compound; symmetry; system; theory; remark; result; experiment
Ta3MoZn8; P3m1; Ga substituting for Zn (site 1 of 4), 1 in 24; r2SCAN; -; substitution energy -0.36 eV; -
C40 NbSi2 (11-20) surface; P6422, No. 181; t_film = 4.0 Å; LDA; -; density of states within about 0.2 eV of the Fermi level 0.629 states/eV per atom; -
CaGa3Ru2; Cmcm, No. 63; cobalt on the ruthenium site, 1 out of 8; r2SCAN; -; substitution energy 0.40 eV; -
FeNi2Rh8Ru; Cm, No. 8; -; PBEsol; -; calculated band gap 0.00 eV; -
PtSn4 (001) surface; P4/nbm, No. 125; t_film = 11.2 Å; BEEF-vdW; doubtful; density of states within about 0.2 eV of the Fermi level 0.405 states/eV per atom; -
CoAl2Si2; C2/m; (010) surface, 7.3 Å film; r2SCAN; -; surface energy 1.40 J/m2; -
TaOsSb; F-43m; (110) surface, 6.5 Å film; r2SCAN+SOC; doubtful: it includes the strain energy of another functional's geometry; surface energy 2.15 J/m2; -
rock-salt ZrC; Fm-3m; F substituting for C, 1 in 16; r2SCAN; -; "lattice constant a 4.718 Å; mean distance from the doped site to its 6 nearest neighbours 2.480 Å; change in volume per atom 0.397 %"; -
InScSe3Zn; Cmcm, No. 63; -; HSE06; -; formation energy -1.15 eV/atom; -
AlMg4Pd (100) surface; I422, No. 97; t_film = 13.4 Å; PBEsol; -; surface energy 0.97 J/m2; -
PbO; P63mc; sheet, 1 layer; r2SCAN; -; calculated smallest direct gap 2.842 eV; bulk PbO (P4/nmm): smallest direct gap 2.84 eV (300 K, optical absorption)
Sn3Ge5C2; Imm2; -; PBEsol; -; formation energy 0.54 eV/atom; -
In3Pd2; P-3m1, No. 164; platinum on the palladium site, 1 out of 12; PBEsol; -; density of states within about 0.4 eV of the Fermi level 0.276 states/eV per atom; -
Hg2S4SeZn3 (100) surface; I-4m2, No. 119; t_film = 7.9 Å; HSE06; -; calculated band gap 2.16 eV; -
α-O8V2Zn3; -; phosphorus on the zinc site (site 1 of 2), 1 out of 6; PBEsol; -; substitution energy 2.68 eV; -
GaGeY; P3m1, No. 156; -; SevenNet-l3i5 (machine-learned potential); -; volume 21.2 Å³/atom; -